Calculated properties

Mo₂As₃ [C2/m, no. 12] / PET-OMAD-S (machine-learned potential) / average volume per atom 17 Å³ per atom
WCuAl [P3₁12, no. 151] / r2SCAN / average volume per atom 14 Å³ per atom
SrScSn [P4/nmm] / PBEsol / average volume per atom 30 Å³ per atom
Cu₂HgSiS₂Te₂ [P1, no. 1] / HSE06 / average volume per atom 24 Å³ per atom
MnAu₂Zn [Fm3̄m, no. 225] / r²SCAN+rVV10 / average volume per atom 16 Å³ per atom
Ti₃Ir₂NiSi₃ [P6̄2m, no. 189] / MACE-MPA-0 (machine-learned potential) / average volume per atom 14 Å³ per atom
Ti3Au5 [P4/mmm] / MACE-MPA-0 (machine-learned potential) / average volume per atom 17 Å³ per atom
Sc₄LiAg₃Se₈ [I4̄, no. 82] / HSE06 / average volume per atom 22 Å³ per atom
Cu₈Sn₃ [C2/m, no. 12] / PET-OMat-S (machine-learned potential) / average volume per atom 15 Å³ per atom
CsRbBr2F2 [Cmcm] / r2SCAN / average volume per atom 29 Å³ per atom
Mn₃FeSn₂F₁₂ [C2, no. 5] / MACE-MPA-0 (machine-learned potential) / average volume per atom 16 Å³ per atom
IrAlO4 [Cmmm] / MACE-MPA-0 (machine-learned potential) / average volume per atom 10 Å³ per atom
Ti3Pd2PtIn3 [P-62m] / r2SCAN / average volume per atom 18 Å³ per atom
Ti₆BP₂ [P6̄2m, no. 189] / PET-OMat-S (machine-learned potential) / average volume per atom 14 Å³ per atom
Fe₂Co₃Pd₃ [P1̄, no. 2] / PBEsol / average volume per atom 12 Å³ per atom
V₆Zn₂N [P4/mmm, no. 123] / SevenNet-0 (machine-learned potential) / average volume per atom 13 Å³ per atom
Ga₄S₃Te₃ [Cm, no. 8] / LDA / average volume per atom 24 Å³ per atom
Mo₁₀B₄AsP [I422, no. 97] / PET-OMat-S (machine-learned potential) / average volume per atom 13 Å³ per atom
Ge₃O₄ [P4₂/mbc, no. 135] / PBEsol / average volume per atom 13 Å³ per atom
MoB [Pnma] / HSE06 / average volume per atom 10 Å³ per atom [measured: MoB (I41/amd): volume = 10.23 Å³/atom (diffraction)]
PuAl₄ [Imma, no. 74] / PBEsol (remark: not the ground state) / average volume per atom 18 Å³ per atom
K₂HfZrO₆ [Cm, no. 8] / HSE06 / average volume per atom 14 Å³ per atom
In₄AlP₃SbAs [Cm, no. 8] / HSE06 / average volume per atom 27 Å³ per atom
La₂PdAl₆ [P3̄m1, no. 164] / PET-OMAD-S (machine-learned potential) / average volume per atom 20 Å³ per atom
NbNiSi2 [P4/nmm] / PBEsol / average volume per atom 14 Å³ per atom
Hf₅NbIn₂ [I4/mmm, no. 139] / r2SCAN / average volume per atom 22 Å³ per atom
Y₃C [R3̄m, no. 166] / r2SCAN / average volume per atom 26 Å³ per atom
MnAl₃ [P4₂/mnm, no. 136] / PBEsol / average volume per atom 16 Å³ per atom
Sc₃Ir₂Ni [P4/mmm, no. 123] / r2SCAN / average volume per atom 16 Å³ per atom
TlInF₃ [I4/mmm, no. 139] / PBEsol / average volume per atom 19 Å³ per atom
Au₄AgIn [P2/m, no. 10] / PBEsol / average volume per atom 18 Å³ per atom
Hf₂ZrRhAu₂Al₃ [Amm2, no. 38] / MACE-MPA-0 (machine-learned potential) / average volume per atom 18 Å³ per atom